Calculated properties

crystal & symmetry & case & functional & remark & result & measured \\
\hline
Nb2Mo2S5Se3 & P3m1 & - & r2SCAN+D3(BJ) & doubtful & density of states within about 0.4 eV of the Fermi level 0.356 states/eV per atom & - \\
trigonal Ti$_{4}$S$_{2}$Se$_{3}$Te$_{3}$ & P3m1 & - & DFT (LDA) & - & density of states within about 0.4 eV of the Fermi level 0.650 states/eV per atom & - \\
ScB7N8 & P-6m2 & - & vdW-DF2 & - & density of states within about 0.4 eV of the Fermi level 0.085 states/eV per atom & - \\
tetragonal MnFe$_{2}$Pt$_{9}$ & P4/mmm & lattice parameters set to MnFe$_{2}$Ni$_{9}$ values & DFT (LDA) & - & density of states within about 0.4 eV of the Fermi level 1.117 states/eV per atom; largest spin moment on one atom 0.008 μB & - \\
D8₈ Mn$_{5}$Si$_{3}$ & - & - & DFT-PBEsol & - & density of states within about 0.4 eV of the Fermi level 0.963 states/eV per atom; spin polarisation near the Fermi level 0.39 %; largest spin moment on one atom 2.658 μB & ordered moment = 2.3 μB (for Mn, the largest of the sites' moments) \\
monoclinic WMo$_{2}$VTe$_{8}$ & Pm & (001) plane strained biaxially by +1.2% & r2SCAN+rVV10 & - & density of states within about 0.4 eV of the Fermi level 0.365 states/eV per atom; energy relative to the unstrained cell 3.146 meV/atom; mean in-plane stress, positive in tension 1.728 GPa & - \\
monoclinic dicopper tin trisulfide & Cm & -2% strain applied along the [100] axis & DFT (LDA) & - & density of states within about 0.4 eV of the Fermi level 0.357 states/eV per atom & - \\
rhombohedral RuCo$_{2}$Ni$_{2}$Si$_{10}$ & R3m & - & DFT (LDA) & - & density of states within about 0.4 eV of the Fermi level 0.289 states/eV per atom & - \\
rhombohedral Mn$_{2}$OS & R$\bar{3}$m & ferromagnetic & LDA (VWN) & - & density of states within about 0.4 eV of the Fermi level 0.607 states/eV per atom; spin polarisation near the Fermi level -12.64 %; largest spin moment on one atom 3.518 μB & - \\
orthorhombic Cu$_{3}$In$_{5}$Sn$_{3}$Sb & Amm2 & +1.6% strain applied along the [010] axis & r2SCAN+D3(BJ) & - & density of states within about 0.4 eV of the Fermi level 0.381 states/eV per atom & - \\
tetragonal Zr$_{3}$TiN$_{4}$ & I4/mmm & - & WC & - & density of states within about 0.4 eV of the Fermi level 0.397 states/eV per atom & - \\
W2Mo2Se3Te5 & Pm & +1.12% shear strain between [100] and [010] & PBE+D3(BJ) & - & density of states within about 0.4 eV of the Fermi level 0.316 states/eV per atom; energy relative to the unstrained cell 0.501 meV/atom; shear stress 0.625 GPa & - \\
orthorhombic Pd$_{2}$Au$_{2}$In$_{3}$Sn & Amm2 & -1.2% strain applied along the [001] axis & DFT-PBEsol & - & density of states within about 0.4 eV of the Fermi level 0.350 states/eV per atom; uniaxial stress, positive in tension -1.098 GPa & - \\
tetragonal chromium(III) nitride & I4/mmm & (001) plane strained biaxially by -0.5% & DFT (LDA) & doubtful & density of states within about 0.4 eV of the Fermi level 0.731 states/eV per atom & - \\
Mg2NiCd2Zn & F222 & +1% uniaxial strain along [100] & DFT-r2SCAN & - & density of states within about 0.4 eV of the Fermi level 0.288 states/eV per atom; energy relative to the unstrained cell 0.197 meV/atom; uniaxial stress, positive in tension 0.581 GPa & - \\
cubic Nb$_{4}$AlTe$_{8}$ & F$\bar{4}$3m & (111) biaxial strain, ε$_{∥}$ = +3%, ε$_{⊥}$ = 0 & optB88-vdW & - & density of states within about 0.4 eV of the Fermi level 0.595 states/eV per atom; energy relative to the unstrained cell 17.32 meV/atom; mean in-plane stress, positive in tension 3.341 GPa & - \\